DFT results

## intermetallic RuCu<sub>2</sub>Al<sub>6</sub> (P-3m1)
GGA-PBEsol results
lattice parameter along the a axis: 4.035 Å
unit-cell edge length c: 10.24 Å

## ordered InTe<sub>0.5</sub>Se<sub>0.5</sub> (Cm), free-standing 2D crystal, 2 layers thick
r²SCAN+D3(BJ) results
remark: doubtful
ionization potential (IP): 5.6 eV

## zinc oxide ZnO, slab cut parallel to the (10-10) plane, approximately 11 Å thick, with Ni on the outermost Zn sites
optB88-vdW results
work function Φ: 5.6 eV

## sulvanite-type Cu3TaS4 (P-43m)
GGA-PBEsol results
average high-frequency dielectric constant: 6.394
mean long-wavelength refractive index: 2.529
signed birefringence (n<sub>ε</sub> − n<sub>ω</sub>): 0.000
lab value: Cu3TaS4 (P-43m): refractive index = 2.19 (film, at 852 nm, optical interference fringes)

## MoGeSi (Fdd2), (010) surface, 11.0 Å film
r²SCAN+rVV10 results
remark: doubtful: it includes the strain energy of another functional's geometry
surface energy: 1.8 J m-2

## In<sub>5</sub>GaTe<sub>2</sub>Se<sub>4</sub> (Cm), free-standing 2D crystal, 2 layers thick
HSE06@PBE results
computed band-gap energy: 1.3 eV

## tetradymite-type Sb2SeTe2 (R-3m)
PBE+D3(BJ) results
lattice parameter along the a axis: 4.189 Å
unit-cell edge length c: 29.29 Å
mass density: 6.466 g cm⁻³
average nearest-neighbor distance ⟨d<sub>NN</sub>⟩: 2.987 Å
mean spacing of neighbouring layers: 9.761 Å
lab value: a = 4.178, c = 29.896 Å (rhombohedral tetradymite, 300 K, hexagonal setting, powder XRD)

## Mg<sub>2</sub>SO (P4/mmm)
B3LYP results
computed band-gap energy: 4.8 eV

## sodium lithium bismuth sulfide Na<sub>2</sub>LiBi<sub>3</sub>S<sub>6</sub> (C2/m)
PET-OMat-S (machine-learned potential) results
mean atomic volume: 24 Å3/atom

## ferruccite (NaBF<sub>4</sub>) (Cmcm), (001) face, 6.9 Å thick film
PBE+D3(BJ) results
conduction band minimum below the vacuum level: 1.4 eV

## InSnO<sub>3</sub>Br (Pmmm), Sb replacing Sn, 1-in-4 replacement
PET-MAD-S 1.6 (machine-learned potential) results
energy of substitution: 0.3 eV

## intermetallic CoPdNi(11-20) (P3m1), 3.9 Å thick film
GGA-PBEsol results
total magnetic moment per atom: 1.0 μB per atom